Simulation summary

AlGaV2O8 (space group No. 8) by HSE12 → mean atomic volume 11 Å3/atom
AgGa4AlSe8 (space group No. 111) by HSE06 → mean atomic volume 25 Å3/atom
ZrTi3Ag2Cu2 (space group No. 107) by PBEsol → mean atomic volume 16 Å3/atom
Sr6SnO8 (space group No. 225) by rigid-ion Morse (force field) → mean atomic volume 18 Å3/atom
ScZrTi2P2 (space group No. 107) by r²SCAN+rVV10 → mean atomic volume 16 Å3/atom
Na2LaTlI6 (space group No. 146) by r²SCAN+D4 → mean atomic volume 43 Å3/atom
Ta4NiIr7 (space group C2/m), -2% biaxial strain in the (001) plane by r²SCAN+rVV10+SOC → mean atomic volume 15 Å3/atom
RbK3N4F2 (space group No. 8), at 5 GPa by LDA → mean atomic volume 15 Å3/atom
Sc4C3 (space group I-43d) by B3LYP → mean atomic volume 14 Å3/atom
MgPb2ZnTe4 (space group No. 160) by MACE-MPA-0 (machine-learned potential) → mean atomic volume 39 Å3/atom
FrRuF6 (space group R-3) by r2SCAN → mean atomic volume 18 Å3/atom
L12 PtNi3 (space group No. 221), +0.5% biaxial strain in the (001) plane by r²SCAN+rVV10 → mean atomic volume 12 Å3/atom
PbSiAs2 (space group I-42d) by AM05 → mean atomic volume 24 Å3/atom
ZnAl2Se4 (space group No. 121), +1% biaxial strain in the (110) plane by HISS → mean atomic volume 24 Å3/atom; vs experiment: unstrained ZnAl2Se4 (I-4): volume = 23.58 Å³/atom (diffraction)
chalcopyrite GaAlN2, +2.4% biaxial strain in the (100) plane by MS-B86bl → mean atomic volume 11 Å3/atom
Si4Sn3Ge (space group No. 1) by HSE06 → mean atomic volume 25 Å3/atom
PdZnAgCu (space group P4mm) by PBEsol → mean atomic volume 14 Å3/atom
SrCa2Cd3O6 (space group No. 12) by PBEsol → mean atomic volume 14 Å3/atom
Ga2AlPAs2 (space group No. 8) by LDA → mean atomic volume 21 Å3/atom
Fr2Rb2Cu3AgTe4 (space group No. 8) by HSE06 → mean atomic volume 34 Å3/atom
AgSc4AlSe8 (space group No. 111) by CAM-B3LYP → mean atomic volume 30 Å3/atom
KRbTl2O2 (space group Cm) by PBEsol → mean atomic volume 24 Å3/atom
Y2S (space group No. 129) by LAK → mean atomic volume 27 Å3/atom
MgCdSSe (space group No. 123) by r2SCAN → mean atomic volume 21 Å3/atom
Hf3Al2B4 (space group No. 155), +1.6% uniaxial strain along [1-100] by HSE06 → mean atomic volume 12 Å3/atom
CdBe4S2Se3 (space group No. 160) by PBEsol → mean atomic volume 18 Å3/atom
TaVCN (space group P-3m1) by WC → mean atomic volume 10 Å3/atom
Sr5CaAg4Zn2 (space group No. 12) by PBEsol → mean atomic volume 28 Å3/atom
Na2LiPb (space group F-43m) by LDA → mean atomic volume 23 Å3/atom
NbAu5 (space group No. 10) by OFR2 → mean atomic volume 17 Å3/atom
La6BiO12 (space group No. 148) by HISS → mean atomic volume 16 Å3/atom
MoTa2VC3 (space group No. 160) by HSE06 → mean atomic volume 11 Å3/atom